Calculated properties

Calculations on MgRhAs2 (space group R3m) with PET-OMat-S (machine-learned potential) yield a cell volume per atom of 23.7 Å³/atom.
With DFT-LDA, we obtain for GeO2 (space group R32) a bulk modulus B0 of 48 GPa. As measured, GeO2 (amorphous) has a bulk modulus of 23.9 GPa.
Calculations on cristobalite-type BPO4 (space group I-4) with DFT-LDA yield a cell volume per atom of 10.1 Å³/atom. Measurements on it find a volume of 10.38 Å³/atom (diffraction).
With MACE-MPA-0 (machine-learned potential), we obtain for PdFe2Co (space group P3m1) a Hill shear modulus of 42.61 GPa, a Young's modulus (Voigt–Reuss–Hill average) of 117.5 GPa, a C11 of 231.0 GPa, a C12 of 156.9 GPa, a C13 of 102.7 GPa and a C33 of 265.9 GPa.
Calculations on NbWAsP3 (space group Cm) (external pressure of 16 GPa) with r2SCAN+rVV10 yield an electronic density of states near the Fermi level (within about 0.2 eV) of 0.339 states/eV per atom.
With GGA-PBEsol, we obtain for Pb3ZnTe4 (space group R-3m) a heat of formation of -0.29 eV per atom.
With DFT-LDA, we obtain for senarmontite (Sb2O3) (biaxial ε∥ = -0.5%, (001) plane) (remark: doubtful) a directionally averaged hole effective mass (harmonic mean) of 1.722 mₑ.
Calculations on RbLiTa2O6 (space group Pmm2) (-1% uniaxial strain along [100]) with optB88-vdW yield a ΔE vs. the undeformed cell of 1.346 meV per atom and a uniaxial stress σ (positive in tension) of -3.212 GPa.
With GGA-PBE, we obtain for Ca6Au14NiGe7 (space group Pm) a cell volume per atom of 20.3 Å³/atom.
Calculations on ZnTaSb2 (space group R3m) with PET-OMAD-S (machine-learned potential) yield a heat of formation of 0.58 eV per atom.
With PBEsol+D3, we obtain for LiF (under uniaxial strain of +1% in the [001] direction, other dimensions fixed) a ΔE vs. the undeformed cell of 0.365 meV per atom and a uniaxial stress σ (positive in tension) of 1.440 GPa.
With r2SCAN meta-GGA, we obtain for L10 NiFe (biaxial ε∥ = +0.5%, (001) plane) a net magnetization of 1.76 μB/atom. Experimentally, unstrained Fe0.5Ni0.5 (alloy, Fm-3m) has a saturation moment per atom of 1.69 μB (experimental value quoted from Swartzendruber et al.).
Calculations on CaBiS2F (space group P4/nmm) with PBE0@PBE (remark: doubtful: the k-points may have missed a band edge, or a crossing of bands) yield a computed lowest direct bandgap of 1.755 eV.
Calculations on SnSi7 (space group P-43m) (biaxial ε∥ = +1%, (001) plane) with GGA-PBE yield a cell volume per atom of 22.4 Å³/atom.
Calculations on TaZr2NbO8 (space group P-4m2) with GGA-PBE (remark: doubtful: it includes the strain energy of another functional's geometry) yield a heat of formation of -2.84 eV per atom.
Calculations on L21 Co2FeAl with GGA-PBE yield a net magnetization of 1.24 μB/atom. Measurements on it find a saturation moment per atom of 1.32 μB (L2_1, 4 K).
Calculations on Mg6S5Se (space group P3m1) with DFT-LDA yield a cell volume per atom of 23.0 Å³/atom.
Calculations on ScNb2VB4 (space group P1) (P1-ordered, unlike-pair fraction 50%) with GGA-PBE yield a computed band gap of 0.00 eV.
Calculations on MgZnTe2 (space group Cmmm) with GGA-PBE yield a heat of formation of -0.62 eV per atom.
Calculations on tetragonal PbTiO3 (space group P4mm) (+0.75% uniaxial strain along [110]) with revPBE yield a ΔE vs. the undeformed cell of 0.405 meV per atom and a uniaxial stress σ (positive in tension) of 1.225 GPa.
Calculations on ZnAuCu (space group Imma) with PET-MAD-S 1.6 (machine-learned potential) yield a cell volume per atom of 15.5 Å³/atom.
With rev-vdW-DF2, we obtain for CdSiSb2 (space group R3m) (constrained to the PbSiSb2 lattice) an avg. NN distance rNN of 2.775 angstrom and an average of the 3 shortest interatomic distances from the Cd site of 2.961 angstrom.
With GFN1-xTB (tight binding), we obtain for Ga2PAs (space group R3m) (constrained to the In2PAs lattice) (remark: without LO-TO splitting) a highest phonon wavenumber at q = 0 (without LO–TO splitting) of 235 cm-1.
Calculations on Bi2O2Te (space group R3m) (external pressure of 8 GPa) with optB88-vdW yield a computed band gap of 0.41 eV.
With PET-OMat-S (machine-learned potential), we obtain for Ni4SiGe3 (space group Pm) (biaxial ε∥ = +2%, (100) plane) a cell volume per atom of 13.5 Å³/atom.
Calculations on zinc-blende AlP (space group F-43m) (+3.6% strain applied along the [110] axis) with DFT-LDA yield a cell volume per atom of 20.4 Å³/atom.
With WC, we obtain for AlAgCu2 (space group P-3m1) (constrained to the NiAgCu2 lattice) (remark: doubtful) an electronic density of states near the Fermi level (within about 0.2 eV) of 0.288 states/eV per atom.
With PET-OMat-S (machine-learned potential), we obtain for BaSrCr2O6 (space group Fm-3m) (biaxial ε∥ = +3%, (001) plane) a ΔE vs. the undeformed cell of 10.46 meV per atom and a mean in-plane stress (negative in compression) of 5.073 GPa.
Calculations on Mn3GaN (space group Pm-3m) (spins alternating (111) planes) with GGA-PBE yield an electronic density of states near the Fermi level (within about 0.4 eV) of 0.751 states/eV per atom, a largest atomic spin magnetic moment of 1.713 Bohr magnetons and an energy relative to the FM-initialized state of -30.55 meV per Mn atom. When Mn3GaN (cubic, Pm-3m) is measured, the ordered moment is 2.34 μB (for Mn, 4.2 K).
Calculations on WCrO4 (space group Cmmm) (+1.5% strain applied along the [001] axis) with LAK yield an electronic density of states near the Fermi level (within about 0.4 eV) of 0.163 states/eV per atom and a largest atomic spin magnetic moment of 2.852 Bohr magnetons.
Calculations on Co3Ni3P2As4 (space group Cm) with r2SCAN meta-GGA yield an electronic density of states near the Fermi level (within about 0.4 eV) of 0.422 states/eV per atom.
Calculations on YSc2AlN4 (space group Cmme) with PET-OMAD-S+D3(BJ) (machine-learned potential) yield a cell volume per atom of 11.2 Å³/atom.